Computed values

According to PET-MAD-S 1.6 (machine-learned potential), Mo3 Sn2 V3 [R32, No. 155] (1/1 superlattice) has a Debye temperature derived from elastic moduli of 418.1 K.

According to r²SCAN, Ca1 Na2 Sb2 Sr1 [P-4m2, No. 115] (4/4 superlattice) has a hole eff. mass (directional harmonic avg.) of 3.767 m₀.

At the DFT-LDA level, a sheet of As2 S1 Te2 (double layer, interlayer rotation 180°, Te at the S top site) shows an E_vac − E_VBM of 5.05 eV.

According to GGA-PBEsol, Co4 Ni1 Pt1 [Pmn21, No. 31] (2/2 superlattice) has a Ni–neighbour distance averaged over the 12 closest atoms of 2.510 Å.

At the PBEsol+SOC level, Al2 Y1 [Fd-3m, No. 227] shows a DOS within ~0.4 eV of E_F of 0.539 states/eV per atom.

At the GGA-PBEsol level, Ag3In [I4/mmm] shows a calculated band gap of 0.00 eV.

According to OFR2, Ag2 Al1 Ga1 O4 [P-3m1, No. 164] (1/1 superlattice) has an electron effective mass of 0.39 m₀.

At the SevenNet-l3i5 (machine-learned potential) level, Co1 Ru1 Sc1 Ti1 [P4mm, No. 99] shows a cell volume per atom of 14.9 Å³ per atom.

At the v2-sregTM level, Ag2 Rh1 Ru1 W4 [P4/mmm, No. 123] (1/1 superlattice) shows a DOS within ~0.4 eV of E_F of 0.769 states/eV per atom.

According to r²SCAN, Ag1 B1 Pt1 [P-6m2, No. 187] (2/2 superlattice) has a cell volume per atom of 13.4 Å³ per atom.

At the HSE level, cadmoselite (CdSe) shows a bulk modulus B_0 of 51 GPa. In experiments on CdSe (P63mc), the bulk modulus is 53.2 GPa (ultrasonics).

At the SCAN level, Ba1 O1 Sr1 Te1 [Pma2, No. 28] (2/2 superlattice) shows an electron effective mass of 0.38 m₀.

According to r²SCAN, Co1 Nb6 Rh1 [Pm-3, No. 200] (1/1 superlattice) has a mass per unit volume of 8.982 g/cc, an avg. NN distance r_NN of 2.614 Å, a length of lattice vector a of 5.104 Å, a Rh–neighbour distance averaged over the 12 closest atoms of 2.857 Å and a Co–neighbour distance averaged over the 12 closest atoms of 2.849 Å.

According to HSE, Ag2 Li1 P1 Sb1 Yb1 [P3m1, No. 156] (1/1 superlattice) has a cell volume per atom of 20.4 Å³ per atom.

At the r²SCAN+D3(BJ) level, a sheet of S2 Si1 (two monolayers in the same orientation, sulfur above sulfur) shows a calculated direct gap E_g,dir of 2.340 eV.

At the GGA-PBEsol level, Ir1 Rh1 Ti1 [P2/m, No. 10] (1/1 superlattice) shows a Debye temperature derived from elastic moduli of 435.0 K.

According to PET-OMat-S (machine-learned potential), Co1 In1 Ni1 Sb1 [Pmn21, No. 31] has a cell volume per atom of 17.3 Å³ per atom.

At the DFT-LDA level, Fe3 Ir1 Ti4 [P4/mmm, No. 123] shows an E_f of -0.62 eV/atom.

According to r²SCANh, S4 Sr1 Y2 [P2/m, No. 10] has a calculated band gap of 2.59 eV. In the lab, S4 Sr1 Y2 (orthorhombic, Pnma) shows a band gap of 3.1 eV.

According to PET-OMAD-S (machine-learned potential), Mo2 P1 Si1 [Pmc21, No. 26] (1/1 superlattice) has a bulk modulus B_0 of 202 GPa.

At the GGA-PBEsol level, CdHgC2N4 [R-3m] (2 + 2 superlattice) shows a cell volume per atom of 13.4 Å³ per atom.

At the GGA-PBEsol level, TaCo3 [I4/mmm] shows a cell volume per atom of 11.7 Å³ per atom. As measured, TaCo3 (Pm-3m) has a volume of 12.36 Å³/atom (diffraction).

According to r²SCAN, Ca2 Hf1 Sb4 Ti1 [P2/m, No. 10] (1/1 superlattice) has an E_f of -0.84 eV/atom.

At the r²SCAN level, MoSi2-type Au2Al [I4/mmm] shows a cell volume per atom of 16.4 Å³ per atom.